DFT results

Formula, Space group, System, Functional, Result, experimental value
Dy2IrAu, Fm-3m, (331)-oriented surface, r2SCAN, surface energy per unit area 1.2 J/m^2, -
Ni3CdGaGe, P-6m2, spin-orbit: if heavy, r2SCAN, "r2SCAN resistivity of a square wire of width 8 nm at 300 K, including any spin-orbit correction 9.9 μΩ cm", -
Ba8HfTi7O24, I4mm, -, r2SCAN, net magnetic moment μ 0.0 Bohr magnetons per atom, -
LiTiOF3, P2_1, -, r2SCANh, total (electronic + ionic) dielectric constant 24, -
MnFeSi2, P2_1, "double counting: fixed, bands: r2scan, kelvin: 600", "r2SCAN+DMFT at 600 K with a fixed double counting, paramagnetic, with an assumed rate for phonons", DMFT resistivity at 600 K 257 μΩ cm, -
Sm3BiO3, P4_2/mnm, -, r2SCAN, density ρ 8.24 g cm⁻³, -
NaMgBSe3, Pnma, -, HSEsol, V/N 24 A^3/atom, -
AgInSe2, Pmc21, -, r2SCAN, ε_∞ (r2SCAN) 8.23, AgInSe2 (I-42d): electronic permittivity 7.2 (298 K)
Sm12Ni27Sb20, P-6, -, r2SCAN+rVV10, density ρ 8.71 g cm⁻³; E_hull (compound itself excluded from the hull) 20 meV atom⁻¹; DOS at E_F 0.56 per eV per atom, -
Tl2PbZrSe4, I-42m, -, r2SCAN+rVV10, V/N 30 A^3/atom, "Tl2PbZrSe4 (C2/c): volume 27.93 Å³/atom (296 K, diffraction)"
BaPbTi2O6, Amm2, -, HSE06, theoretical minimum direct band gap 3.94 eV; theoretical fundamental gap including spin–orbit effects 3.67 eV, -
Hf4CN3, P6_3mc, (10-11)-oriented surface, r2SCAN, surface energy per unit area 2.3 J/m^2, -
CsAuZn2, R3m, -, r2SCAN, density ρ 6.51 g cm⁻³; E_hull (compound itself excluded from the hull) -29 meV atom⁻¹; E_coh 1.98 eV atom⁻¹; DOS at E_F 0.35 per eV per atom, -
Fe3Pd, Pm-3n, -, r2SCAN, heat of formation 0.0 eV atom⁻¹, -
YScTe2S2, P1, -, r2SCAN, net magnetic moment μ 0.0 Bohr magnetons per atom, -
Li3B2C6, P6/mmm, -, "phonons alone in r2SCAN, at 300 K", r2SCAN electron mean free path at 300 K 31.0 nm, -